Simulation summary

rev-vdW-DF2 run on Ge2SbAsTe5 (space group P3m1) (remark: doubtful: the gap is so narrow that the bands may be crossed or inverted) finished: calculated smallest direct gap = 0.252 eV
DFT-PBE run on tetragonal Zn3SSe2 (space group I-4m2) finished: calculated smallest direct gap = 1.551 eV
DFT-PBEsol run on rhombohedral Na5Cl4Br (space group R-3m), biaxial ε∥ = -2.4%, (0001) plane finished: calculated smallest direct gap = 4.090 eV
HSE06@PBE run on trigonal Sn3SiSe8 (space group P-3m1) finished: calculated smallest direct gap = 1.328 eV
HSE06@PBE run on monoclinic Cd4HgZnS6 (space group Cm), external pressure of 4 GPa finished: calculated smallest direct gap = 1.828 eV
DFT-PBEsol run on KBiHf2O6 (space group P4/mmm) finished: calculated smallest direct gap = 2.738 eV
DFT-PBE run on tetragonal InGa3N4 (space group P-4m2), biaxial ε∥ = +1.2%, (001) plane finished: calculated smallest direct gap = 0.954 eV [expt.: InGa3N4 (alloy, P63mc): band gap = 2.55 eV (film, 105 nm, 295 K, optical transmission)]
HSE06@PBE run on trigonal WMoTe4 (space group P-3m1), biaxial ε∥ = -1.5%, (0001) plane finished: calculated smallest direct gap = 1.597 eV